DFT results

[PBE+D3(BJ)] In3GaSe4 [Pm]: arithmetic mean of the Voigt and Reuss shear moduli = 15.96 GPa, isotropic Young's modulus in the Voigt–Reuss–Hill (VRH) scheme = 40.24 GPa, highest phonon frequency at q = 0 for the cell used in the calculation = 253.6 cm^-1, mixing energy relative to InSe and GaSe in the R3m structure = 12.64 meV per atom
[SevenNet-0 (machine-learned potential)] VWN2 [Imm2]: arithmetic mean of the Voigt and Reuss shear moduli = 113.5 GPa, isotropic Young's modulus in the Voigt–Reuss–Hill (VRH) scheme = 305.0 GPa, ν_VRH = 0.343, longitudinal sound speed in the polycrystalline material = 6.464 km/s, polycrystalline transverse sound velocity = 3.158 km/s, Debye characteristic temperature from elastic data = 497.2 K
[PET-OMat-S (machine-learned potential)] AgPt3Au2 [C2]: arithmetic mean of the Voigt and Reuss shear moduli = 36.74 GPa, isotropic Young's modulus in the Voigt–Reuss–Hill (VRH) scheme = 103.0 GPa, highest phonon frequency at q = 0 for the cell used in the calculation = 176.0 cm^-1, mixing energy relative to Ag2Au and Pt2Au in the C2/c structure = -10.45 meV per atom, ν_VRH = 0.401, longitudinal sound speed in the polycrystalline material = 3.509 km/s
[DFT (LDA)] Cd2SiGeAs4 [I-4]: arithmetic mean of the Voigt and Reuss shear moduli = 33.30 GPa, isotropic Young's modulus in the Voigt–Reuss–Hill (VRH) scheme = 85.85 GPa, highest phonon frequency at q = 0 for the cell used in the calculation = 377.3 cm^-1, mixing energy relative to CdSiAs2 and CdGeAs2 in the I-42d structure = -0.012 meV per atom, ν_VRH = 0.289, longitudinal sound speed in the polycrystalline material = 4.533 km/s
[DFT-PBE] c-silicon: arithmetic mean of the Voigt and Reuss shear moduli = 65.35 GPa, isotropic Young's modulus in the Voigt–Reuss–Hill (VRH) scheme = 157.1 GPa, elastic stiffness c11 = 155.3 GPa, elastic stiffness c12 = 54.25 GPa, elastic stiffness c44 = 77.62 GPa, ν_VRH = 0.202 [measured: shear modulus = 66.6 GPa (isotropic aggregate from single-crystal elastic data), Young's modulus = 162 GPa, C11 = 165.8 GPa (single crystal, 300 K), C12 = 63.9 GPa (cubic, single crystal, 298 K), C44 = 79.6 GPa (single crystal, 298 K, adiabatic), Poisson's ratio = 0.23 (polycrystal)]
[PET-OMat-S (machine-learned potential)] Li4NI [R-3m]: arithmetic mean of the Voigt and Reuss shear moduli = 34.73 GPa, isotropic Young's modulus in the Voigt–Reuss–Hill (VRH) scheme = 78.04 GPa, elastic stiffness c11 = 74.30 GPa, elastic stiffness c12 = 32.00 GPa, elastic stiffness c13 = -6.92 GPa, elastic stiffness c33 = 126.5 GPa
[PET-OMAD-S (machine-learned potential)] Cs5ClBr4 [I4/m]: arithmetic mean of the Voigt and Reuss shear moduli = 5.63 GPa, isotropic Young's modulus in the Voigt–Reuss–Hill (VRH) scheme = 14.75 GPa, elastic stiffness c11 = 26.17 GPa, elastic stiffness c12 = 8.04 GPa, elastic stiffness c13 = 4.57 GPa, elastic stiffness c33 = 29.61 GPa
[PET-OMAD-S+D3(BJ) (machine-learned potential)] Y2Al5InN8 [R-3m]: arithmetic mean of the Voigt and Reuss shear moduli = 145.3 GPa, isotropic Young's modulus in the Voigt–Reuss–Hill (VRH) scheme = 355.2 GPa, elastic stiffness c11 = 436.0 GPa, elastic stiffness c12 = 162.9 GPa, elastic stiffness c13 = 50.78 GPa, elastic stiffness c33 = 518.3 GPa
[MACE-MPA-0 (machine-learned potential)] Zr6CoAlGa [P-6]: arithmetic mean of the Voigt and Reuss shear moduli = 45.42 GPa, isotropic Young's modulus in the Voigt–Reuss–Hill (VRH) scheme = 119.6 GPa, highest phonon frequency at q = 0 for the cell used in the calculation = 240.3 cm^-1, mixing energy relative to Zr6CoAl2 and Zr6CoGa2 in the P-62m structure = 0.297 meV per atom, ν_VRH = 0.316, longitudinal sound speed in the polycrystalline material = 5.092 km/s
[DFT (r2SCAN)] Ga6P3Sb2As [C2]: arithmetic mean of the Voigt and Reuss shear moduli = 46.28 GPa, isotropic Young's modulus in the Voigt–Reuss–Hill (VRH) scheme = 114.0 GPa, highest phonon frequency at q = 0 for the cell used in the calculation = 343.9 cm^-1, mixing energy relative to Ga2PSb and Ga2PAs in the P-4m2 structure = 5.027 meV per atom, ν_VRH = 0.232, Vickers hardness (empirical model) = 6.988 GPa
[DFT-PBEsol] ZrSiN2O [Cc]: arithmetic mean of the Voigt and Reuss shear moduli = 47.51 GPa, isotropic Young's modulus in the Voigt–Reuss–Hill (VRH) scheme = 127.1 GPa, highest phonon frequency at q = 0 for the cell used in the calculation = 1006 cm^-1, ν_VRH = 0.338, longitudinal sound speed in the polycrystalline material = 7.407 km/s, polycrystalline transverse sound velocity = 3.666 km/s
[DFT-PBE] Sc3AlN4 [Pm-3m]: arithmetic mean of the Voigt and Reuss shear moduli = 158.9 GPa, isotropic Young's modulus in the Voigt–Reuss–Hill (VRH) scheme = 378.6 GPa, mixing energy relative to ScN and AlN in the Fm-3m structure = 120.9 meV per atom, ν_VRH = 0.191, longitudinal sound speed in the polycrystalline material = 10.00 km/s, polycrystalline transverse sound velocity = 6.180 km/s
[PET-OMAD-S (machine-learned potential)] HfSc2N3 [Immm]: arithmetic mean of the Voigt and Reuss shear moduli = 176.3 GPa, isotropic Young's modulus in the Voigt–Reuss–Hill (VRH) scheme = 413.8 GPa, highest phonon frequency at q = 0 for the cell used in the calculation = 582.4 cm^-1, mixing energy relative to HfN and ScN in the Fm-3m structure = -82.41 meV per atom, ν_VRH = 0.174, longitudinal sound speed in the polycrystalline material = 7.614 km/s
[SevenNet-l3i5+D3(BJ) (machine-learned potential)] Sc2AsPO8 [I-4m2]: arithmetic mean of the Voigt and Reuss shear moduli = 72.82 GPa, isotropic Young's modulus in the Voigt–Reuss–Hill (VRH) scheme = 189.5 GPa, highest phonon frequency at q = 0 for the cell used in the calculation = 1019 cm^-1, mixing energy relative to ScPO4 and ScAsO4 in the I41/amd structure = 4.815 meV per atom, ν_VRH = 0.301, longitudinal sound speed in the polycrystalline material = 7.998 km/s
[PET-OMat-S+D3(BJ) (machine-learned potential)] Cs2Ge2I2ClBr3 [P1]: arithmetic mean of the Voigt and Reuss shear moduli = 7.66 GPa, isotropic Young's modulus in the Voigt–Reuss–Hill (VRH) scheme = 19.19 GPa, highest phonon frequency at q = 0 for the cell used in the calculation = 245.2 cm^-1, mixing energy relative to Cs2Ge2Cl3Br3 and Cs2Ge2I3Br3 in the Cm structure = 2.907 meV per atom
[MACE-MPA-0 (machine-learned potential)] Mg3CdZn4O8 [P3m1]: arithmetic mean of the Voigt and Reuss shear moduli = 36.11 GPa, isotropic Young's modulus in the Voigt–Reuss–Hill (VRH) scheme = 97.98 GPa, elastic stiffness c11 = 167.0 GPa, elastic stiffness c12 = 94.79 GPa, elastic stiffness c13 = 83.80 GPa, elastic stiffness c33 = 165.6 GPa
[DFT-PBEsol] sodium tellurite [P-3] (remark: doubtful): arithmetic mean of the Voigt and Reuss shear moduli = 17.82 GPa, isotropic Young's modulus in the Voigt–Reuss–Hill (VRH) scheme = 46.15 GPa, ν_VRH = 0.295, longitudinal sound speed in the polycrystalline material = 3.877 km/s, polycrystalline transverse sound velocity = 2.090 km/s, Debye characteristic temperature from elastic data = 281.4 K
[SevenNet-l3i5 (machine-learned potential)] Mg5ZnSi2O10 [C2/m]: arithmetic mean of the Voigt and Reuss shear moduli = 67.74 GPa, isotropic Young's modulus in the Voigt–Reuss–Hill (VRH) scheme = 174.9 GPa, highest phonon frequency at q = 0 for the cell used in the calculation = 980.3 cm^-1, ν_VRH = 0.291, longitudinal sound speed in the polycrystalline material = 8.165 km/s, polycrystalline transverse sound velocity = 4.435 km/s
[SevenNet-0 (machine-learned potential)] CoPdSi2 [P21]: arithmetic mean of the Voigt and Reuss shear moduli = 40.86 GPa, isotropic Young's modulus in the Voigt–Reuss–Hill (VRH) scheme = 114.0 GPa
[DFT (r2SCAN)] ferroelectric LiNbO3 [R3c]: arithmetic mean of the Voigt and Reuss shear moduli = 66.88 GPa, isotropic Young's modulus in the Voigt–Reuss–Hill (VRH) scheme = 168.5 GPa, elastic stiffness c11 = 206.8 GPa, elastic stiffness c12 = 62.14 GPa, elastic stiffness c13 = 68.92 GPa, elastic stiffness c33 = 240.8 GPa [measured: shear modulus = 68 GPa, Young's modulus = 170 GPa, C11 = 203 GPa (trigonal, 298 K), C12 = 53 GPa (single crystal), C13 = 75 GPa (single crystal), C33 = 245 GPa (single crystal)]
[PET-OMAD-S (machine-learned potential)] WSiC2 [P3m1]: arithmetic mean of the Voigt and Reuss shear moduli = 80.23 GPa, isotropic Young's modulus in the Voigt–Reuss–Hill (VRH) scheme = 215.2 GPa, elastic stiffness c11 = 339.3 GPa, elastic stiffness c12 = 138.3 GPa, elastic stiffness c13 = 163.0 GPa, elastic stiffness c33 = 451.2 GPa
[DFT-PBEsol] In5P4Sb [R3m]: arithmetic mean of the Voigt and Reuss shear moduli = 16.60 GPa, isotropic Young's modulus in the Voigt–Reuss–Hill (VRH) scheme = 45.54 GPa, elastic stiffness c11 = 83.17 GPa, elastic stiffness c12 = 60.02 GPa, elastic stiffness c13 = 34.01 GPa, elastic stiffness c33 = 111.7 GPa
[MACE-MPA-0 (machine-learned potential)] ScAlN2 [P4/mmm]: arithmetic mean of the Voigt and Reuss shear moduli = 152.6 GPa, isotropic Young's modulus in the Voigt–Reuss–Hill (VRH) scheme = 373.1 GPa, mixing energy relative to ScN and AlN in the Fm-3m structure = 198.2 meV per atom, ν_VRH = 0.223, longitudinal sound speed in the polycrystalline material = 10.28 km/s, polycrystalline transverse sound velocity = 6.135 km/s
[DFT-PBEsol] zinc-blende SiGe: arithmetic mean of the Voigt and Reuss shear moduli = 56.30 GPa, isotropic Young's modulus in the Voigt–Reuss–Hill (VRH) scheme = 137.3 GPa, elastic stiffness c11 = 137.8 GPa, elastic stiffness c12 = 53.64 GPa, elastic stiffness c44 = 68.41 GPa, ν_VRH = 0.220